First-principles data

NiWO4 (P2/c), spins alternating (001) planes by DFT-r2SCAN → a-axis length 4.586 Å, b-axis lattice constant 5.662 Å, unit-cell parameter c 4.918 Å, density 7.971 g/cc, average distance from each atom to its closest neighbor 1.883 Å [observed: NiWO4 (P2/c): a = 4.6, b = 5.666, c = 4.912 Å (powder X-ray diffraction, on the paper's own axes)]
TiMoC (P3m1, no. 156) by DFT-PBEsol → a-axis length 2.988 Å, unit-cell parameter c 4.777 Å, density 7.008 g/cc, average distance from each atom to its closest neighbor 2.101 Å, shortest Ti nearest-neighbour distance 2.097 Å, distance from Ti to its farthest first-shell neighbor 2.097 Å